OsBeGe in I4mm by r²SCAN → magnetization M 0.00 Bohr magnetons per atom
HgTeO$_3$ in Pnma by r²SCAN → calculated Kane parameter E$_p$ for the transition across the lowest direct bandgap 0.07 eV
CsRh$_3$Bi$_5$ in P6/mmm by r²SCAN, from the Fermi surface → ⟨ω$_p$⟩ 1.59 eV
KLiSe in P6$_3$/mmc by r²SCAN, of the electrons alone → double refraction 0.022, optical index n 1.903
CaPbO$_3$ in Pna2$_1$, no spin by r²SCAN → atomic volume 13.7 Å^3/atom
Pd$_3$ZnIn$_2$ in P4/mmm by r²SCAN → atomic volume 16.3 Å^3/atom
PbOsO$_3$ in P$\bar{1}$ by r²SCAN → atomic volume 16.7 Å^3/atom
LiBiS$_2$ in Pnma by r²SCAN → magnetization M 0.00 Bohr magnetons per atom
LiCo$_4$AlO$_8$ in F$\bar{4}$3m by HSE06 → calculated band gap 4.01 eV
Ba$_5$Zr$_5$Ge$_2$S$_{19}$ in P2$_1$/m by HSE06 → calculated band gap 1.86 eV
BaSbS$_3$ in P2$_1$/c by r²SCAN → formation enthalpy -1.11 eV/atom
SnTaS$_2$ in P6$_3$/mmc by vdW-DF3-opt2 → atomic volume 20.8 Å^3/atom; vs lab value: volume 20.49 Å³/atom (diffraction)
TaWO$_5$(ClO$_2$) in P$\bar{1}$ by r²SCAN → density 5.91 g/cm3, energy relative to the most stable decomposition products 112 meV/atom, cohesive energy (E$_{coh}$) 5.62 eV/atom
KB$_6$ in Pm$\bar{3}$m by r²SCAN → formation enthalpy -0.08 eV/atom
Pt$_4$Zn$_5$Ge$_3$ in P$\bar{4}$3m by r²SCAN with the coupling to phonons → electronic specific heat coefficient γ calculated with r2SCAN 23.91 mJ/(mol K²)
Bi2B3N3Te4 in P321 by r²SCAN+D4 → density 5.87 g/cm3, energy relative to the most stable decomposition products 82 meV/atom
Ti$_3$C$_2$ in Immm by r²SCAN → magnetization M 0.00 Bohr magnetons per atom
Ba$_4$Ge in Pm$\bar{3}$m by r²SCAN → atomic volume 58.8 Å^3/atom
Al3BS6 in C2 by time-dependent LDA → main peak position of the TDDFT energy-loss function 19.5 eV
SiO$_2$ in P6/mmm by HSE06 → magnetization M 0.00 Bohr magnetons per atom
Ni$_3$MnO$_6$ in R3 by r²SCAN+U → magnetization M 0.10 Bohr magnetons per atom
Pd$_5$GaAs in P4/mmm by r²SCAN, from the optical spectrum → Drude plasma energy ħω_p 3.09 eV
Lu$_3$MnPd$_4$ in Im$\bar{3}$m by r²SCAN → formation enthalpy -0.80 eV/atom
Li2AcSbS4 in C2 by r²SCAN with spin-orbit coupling → r²SCAN band gap including spin–orbit coupling 1.57 eV
Mg$_2$TaN$_3$ in C2/m by r²SCAN → high-frequency dielectric constant ε$_∞$ 7.31, frequency of the lowest-lying optic mode at the zone centre 36 1/cm, highest optical phonon frequency for q → 0 including the nonanalytic term 734 1/cm, mean polar phonon frequency 167 1/cm
Ca$_2$(NO$_3$)(OH)$_3$ in P$\bar{6}$2m by r²SCAN → density 2.77 g/cm3, energy relative to the most stable decomposition products -5 meV/atom, cohesive energy (E$_{coh}$) 4.44 eV/atom
NiTi$_3$S$_6$ in R$\bar{3}$ by r²SCAN → calculated band gap 0.00 eV; vs lab value: Ni0.3333TiS2 (alloy): band gap 0 eV (a metal, no gap)
NdSb$_2$ in Cmce by r²SCAN+rVV10 (remark: 4f levels left out) → calculated band gap 0.00 eV
RaRh2Si2 in I4/mmm by PBEsol → minimum eigenvalue of the electron-phonon resistivity tensor ρ$_e$-ph at 300 K 11.87 μΩ cm, resistivity anisotropy ρ$_{max}$/ρ$_{min}$ 2.33, phonon-limited electrical resistivity at 77 K from the Ziman formula 2.86 μΩ cm, relative temperature coefficient of the electron-phonon resistivity, d(ln ρ)/dT, at 300 K 0.38 % per K, Drude transport lifetime τ$_{tr}$ at T = 300 K 24.3 fs, PBEsol plasma energy 3.24 eV
TlCuHfSe$_3$ in Cmcm by r²SCAN, of the electrons alone, at long wavelengths → double refraction 0.469, optical index n 3.292
CuCl in Fm-3m by r²SCAN → atomic volume 16.4 Å^3/atom; vs lab value: CuCl (P63mc): volume 21.25 Å³/atom (diffraction)
NaSCN in Pca21 by PBEsol → magnetization M 0.00 Bohr magnetons per atom